Simulation summary

Formula, Space group, System, Functional, Remark, Result, experimental value
TaNbW2, Pmmm, "neutral Ta vacancy, 32-atom cell, from the pure elements", SOGGA, doubtful: it includes the strain energy of another functional's geometry, formation enthalpy 4.3 eV, -
cubic MnFe2Ge, F-43m, "(110) face, 6.0 Å thick layer", HSE06, -, computed band gap 0.0 eV, -
triclinic Eu2CoS2Te2O14, P-1, "Se-on-O substitution (Se_{O}) (site 7 of 7), 1 of 28 replaced", PBEsol, -, substitutional energy 3.9 eV, -
monoclinic WP4, C2/c, -, HSE06, doubtful: it includes the strain energy of another functional's geometry, formation enthalpy -0.3 eV atom⁻¹, -
monoclinic CsC2N5, C2/c, "(001) face, 9.0 Å thick layer", HSE06, -, computed band gap 6.0 eV, -
trigonal Cd3HgTe4, P3m1, "(11-20) face, 11.5 Å thick layer", PET-OMAD-S+D3(BJ) (machine-learned potential), -, surface formation energy 0.4 J/m², -
orthorhombic Mg3La4, Cmmm, "Sn-on-Mg substitution (Sn_{Mg}), 1 of 12 replaced", PBEsol, -, DOS near E_F (about ±0.4 eV) 1.332 states/eV per atom, -
Pt5Pd4, Immm, "(001) surface, 17.5 Å film", r²SCAN, -, surface formation energy 1.9 J/m², -
monoclinic Mg5MnS6, C2/m, -, SevenNet-0 (machine-learned potential), -, bulk elastic modulus 67 GPa, -
tetragonal MgAuZn2, I4/mmm, "(100) face, 10.1 Å thick layer", LDA, -, electron work function 4.4 eV, -
orthorhombic Sr2HgAsSb, Cmc2_1, "(100) face, 4.6 Å thick layer", sX-LDA, -, computed lowest direct bandgap 0.409 eV, -
Sr2PtZn, P21/m, "(010) surface, 4.4 Å film", r²SCAN+SOC, -, electron work function 2.6 eV, -
rutile TiO2, P4_2/mnm, -, vdW-DF-cx, -, cell volume per atom 10 Å3/atom, "volume 10.39 Å³/atom (300 K, diffraction)"
hexagonal ScTiSnN, P6_3mc, -, LDA, -, DOS near E_F (about ±0.2 eV) 0.498 states/eV per atom, -
orthorhombic Nb2MoVS8, Imm2, "Bi-on-S substitution (Bi_{S}) (site 1 of 4), 1 of 16 replaced", r²SCAN+D3(BJ)-ATM, -, DOS near E_F (about ±0.4 eV) 0.598 states/eV per atom, -
monoclinic Zn3Hg5Se4Te4, Cm, -, PET-OMAD-S+D3(BJ) (machine-learned potential), -, "highest phonon frequency at q = 0 for the cell used in the calculation 222.9 cm^-1; energy of mixing ΔE_mix (reference states: Zn2SeTe and Hg2SeTe, both in space group P3m1) 10.28 meV/atom", -
monoclinic MgY2HfO6, P2_1/c, -, HSE06, -, computed lowest direct bandgap 6.762 eV, -
tetragonal Ca2BiAs, P4/mmm, -, HLE17, doubtful, DOS near E_F (about ±0.2 eV) 0.442 states/eV per atom; mean Fermi speed 7.651 10⁵ m/s, -
orthorhombic NaLi3S4, C222, -, r²SCAN, -, cell volume per atom 23 Å3/atom, -
tetragonal Cr3Pd2, I4/mmm, -, MACE-MPA-0 (machine-learned potential), doubtful: it relaxed to a cell whose proportions differ from the given one's by over 8%, lowest optical-branch frequency at the BZ center (negative for an imaginary mode) 90.01 cm^-1, -
tetragonal Nb2RhCo2, P4/mbm, "Ag-on-Rh substitution (Ag_{Rh}), 1 of 6 replaced", r²SCAN+rVV10, -, DOS near E_F (about ±0.4 eV) 0.699 states/eV per atom, -
tetragonal Ni3Ge, I4/mmm, "(100) face, 7.2 Å thick layer", WC, doubtful: it includes the strain energy of another functional's geometry, surface formation energy 2.1 J/m², -
tetragonal BaIr4Si4, I4/m, "(001) face, 8.2 Å thick layer", vdW-DF3-opt2, -, DOS near E_F (about ±0.2 eV) 0.501 states/eV per atom, -
okayamalite (Ca2B2SiO7), -, "S-on-O substitution (S_{O}) (next to 2 B), 1 of 28 replaced", HSE06, -, computed widest gap in the density of states around E_F 6.061 eV; computed occupied-unoccupied gap 6.061 eV, -
cubic BaSrMgTaO6, F-43m, "neutral O monovacancy (V_{O}), 40-atom supercell", TM, -, DOS near E_F (about ±0.4 eV) 0.539 states/eV per atom, -
rhombohedral Ti2SbS, R3m, -, r²SCAN, -, cell parameter a 3.564 Å; cell parameter along the c axis 19.37 Å, -
rhombohedral Cu2TeBr6, R-3, "neutral Cu monovacancy (V_{Cu}), 36-atom supercell", r²SCAN+D3(BJ), -, net μ_spin per cell 1 Bohr magnetons; largest on-site spin moment 0.204 Bohr magnetons, -
orthorhombic MgZn6O7, Imm2, -, DD-r²SCANH, -, computed widest gap in the density of states around E_F 3.628 eV; computed occupied-unoccupied gap 3.628 eV, -
tetragonal Pt4GeSi, P4/mmm, "As-on-Ge substitution (As_{Ge}), 1 of 4 replaced", r²SCAN+SOC, -, DOS near E_F (about ±0.4 eV) 0.270 states/eV per atom, -
orthorhombic CrFeIr2, Pmm2, "W-on-Cr substitution (W_{Cr}), 1 of 8 replaced", PBEsol+DMFT, -, maximum long-time d-shell magnetic moment in the paramagnetic phase 1.014 Bohr magnetons; largest instantaneous d-electron local moment 2.211 Bohr magnetons, -
orthorhombic VIrRh4, Cmmm, -, vdW-DF-cx, -, cell volume per atom 14 Å3/atom, -
tetragonal SnSe, I4/mmm, "(110) face, 12.1 Å thick layer", HSE06, -, computed lowest direct bandgap 0.781 eV, "bulk SnSe (orthorhombic (GeS-type, Pnma)): smallest direct gap 1.07 eV (single crystal, 20 K, photoreflectance)"